fluorite-type PtGa2
functional: PET-MAD-S 1.6 (machine-learned potential)
volume: 17.5 Å³ per atom
experimental value: volume 17.21 Å³/atom (diffraction)